Simulation summary

BaCdTe2 (Cmc21) / vdW-DF-cx / computed energy band gap 1.20 eV
ThY (#123) / isotropic Eliashberg theory in PBEsol / superconducting critical temperature T_c from the isotropic Eliashberg equations 2.7 K
AlNaSiS4 (#82) / DFT (r2SCAN) (remark: without LO-TO splitting) / highest phonon wavenumber at q = 0 (without LO–TO splitting) 518 cm⁻¹
MoMgPb2O6 (#146) / DFT (r2SCAN) / magnetic moment per atom 0.00 Bohr magnetons per atom
ScS2C2N2Cl (#12) / r2SCAN+D4 / density ρ 1.87 g/cc / ΔE vs. competing phases 219 meV per atom
Al4Sb2O9 (#55) / DFT (r2SCAN) / computed energy band gap 3.39 eV
Sn2Ir (#140) / DFT (r2SCAN) / density ρ 11.98 g/cc / ΔE vs. competing phases 115 meV per atom / crystal binding energy relative to isolated atoms 4.73 eV per atom / density of states at the Fermi energy 0.31 per eV per atom
K4TeS2 (#166), temperature: 300 / r2SCAN+rVV10 / κ_L along the highest-κ direction at room temperature (r2SCAN, BTE) 1.25 W/m-K / minimum over directions of the lattice thermal conductivity κ_l at room temperature from r2SCAN Boltzmann transport 1.10 W/m-K / ratio of maximum to minimum directional lattice thermal conductivity at room temperature from the Boltzmann transport equation with the r2SCAN functional 1.13 / average lattice thermal conductivity κ_L at room temperature without isotope scattering (Boltzmann transport equation, r2SCAN) 1.20 W/m-K / mean fractional phonon linewidth ⟨Γ/ω⟩ at room temperature from vdW-corrected r²SCAN 6.8 % / off-diagonal share of the phonon thermal conductivity at room temperature (r2SCAN including dispersion interactions) 16 %
InGeBr3 (#161) / r2SCAN+rVV10 / ΔE_f -0.61 eV per atom
TlReO4 (I41/a) / DFT (r2SCAN) / hole effective mass in the heaviest direction 2.55 mₑ / energy separation to the next band at the valence band maximum 0.78 eV / closest approach in energy of the next band to the lowest conduction band in the vicinity of the CBM 0.36 eV / minimum splitting between the top two valence bands near the VBM 0.34 eV / magnitude of the exchange splitting of the conduction band edge 0.00 eV / energy separation between the VBM and the opposite-spin valence band edge 0.00 eV
Zr2AsS (#166) / r2SCAN+rVV10 / volume 18.9 A^3/atom
Sn2PdCa (#63) / DFT (r2SCAN) / α_sol (flat surface) 44 % / Q_LSP (−ε′/ε″) at 633 nm 0.00 / R(633 nm) 50 % / visible light transmittance of a film 10 nm thick 26 % / reflectance contrast between polarisations at 633 nm 16 points / a* minus b* in the CIE L*a*b* colour space 0.00
InBr (indium monobromide) (#198) / HSE06+D3 / computed smallest direct band-gap energy E_g,dir 2.53 eV / density ρ 4.93 g/cc / ΔE vs. competing phases 57 meV per atom [measured: InBr (Cmcm): smallest direct gap = 2.33 eV (2 K, polarised reflection); InBr (orthorhombic, Cmcm): density = 4.96 g/cm³ (298 K)]
TlPO4 (Cmcm) / hybrid DFT (HSE06) / computed energy band gap 2.57 eV
CsCl-type AuSc / DFT (r2SCAN) / magnetic moment per atom 0.00 Bohr magnetons per atom
HoPd2Si2 (I4/mmm) / DFT (r2SCAN) / volume 16.8 A^3/atom [measured: volume = 17.34 Å³/atom (diffraction)]